DFT results

Experimentally, ScH2 (Fm-3m) has a bulk modulus of 114 GPa.
Task: estimate the DFT (r2SCAN) result for fluorite-type scandium dihydride in Fm-3m.
Answer: B0 102 GPa

Q: What does MACE-MPA-0 (machine-learned potential) give for SrB6 in Pm-3m?
A: The B0 is 160 GPa.

Task: estimate the PET-MAD-S 1.6 (machine-learned potential) result for InTl2Br3 in Cmmm.
Answer: B0 20 GPa

When NbC (Fm-3m) is measured, the bulk modulus is 296 GPa.
Task: estimate the DFT-PBE result for cubic niobium carbide.
Answer: B0 302 GPa

In the lab, HfN (Fm-3m) shows a bulk modulus of 260 GPa.
Task: estimate the DFT (r2SCAN) result for hafnium nitride (HfN) in P63/mmc.
Answer: B0 285 GPa

Task: estimate the MACE-MPA-0 (machine-learned potential) result for MoTaO4 in P21/c.
Answer: B0 227 GPa

When LaS (Fm-3m) is measured, the bulk modulus is 89 GPa (powder, synchrotron X-ray diffraction in a diamond anvil cell).
Q: What does PET-MAD-S 1.6 (machine-learned potential) give for rock-salt lanthanum monosulfide?
A: The B0 is 92 GPa.

In the lab, K (bcc, Im-3m) shows a bulk modulus of 3.1 GPa (298 K).
Q: What does DFT-PBE give for hcp potassium?
A: The B0 is 4 GPa.

Q: What does SevenNet-l3i5 (machine-learned potential) give for RuHfSn2O6 in C2/m?
A: The B0 is 158 GPa.

Task: estimate the PET-OMAD-S (machine-learned potential) result for Al2AsSb in R3m.
Answer: B0 57 GPa

Q: What does MACE-MPA-0 (machine-learned potential) give for Ta4RuAl11 in C222?
A: The B0 is 173 GPa.

Task: estimate the PET-OMat-S (machine-learned potential) result for VSi3C4 in P3m1.
Answer: B0 200 GPa

As measured, ThOS (P4/nmm) has a bulk modulus of 201 GPa.
Task: estimate the DFT-PBEsol result for thorium oxysulfide (ThOS) in P4/nmm.
Answer: B0 147 GPa

Q: What does MACE-MPA-0 (machine-learned potential) give for NiCoPt2Si4 in Pm?
A: The B0 is 184 GPa.

Q: What does PET-OMat-S+D3(BJ) (machine-learned potential) give for Al2NP in R3m?
A: The B0 is 117 GPa.

Task: estimate the rVV10 result for zirconium monosilicide (ZrSi) in Fm-3m.
Answer: B0 110 GPa

Q: What does DFT-PBE give for CrTaC2 in P4/mmm?
A: The B0 is 269 GPa.

Task: estimate the DFT (LDA) result for B2PAs in P-4m2.
Answer: B0 154 GPa

Task: estimate the PET-OMat-S (machine-learned potential) result for Bi3As in Cm.
Answer: B0 38 GPa

Task: estimate the DFT (r2SCAN) result for InSc2N3 in P4/mmm.
Answer: B0 203 GPa

Task: estimate the MACE-MPA-0 (machine-learned potential) result for Sn3Ag in P-6m2.
Answer: B0 50 GPa

Q: What does SevenNet-0 (machine-learned potential) give for Al4CuMgO8 in F-43m?
A: The B0 is 179 GPa.

Task: estimate the PET-OMat-S (machine-learned potential) result for ZrWTe8 in P422.
Answer: B0 25 GPa

Q: What does SevenNet-l3i5 (machine-learned potential) give for YBaO3 in Imma?
A: The B0 is 94 GPa.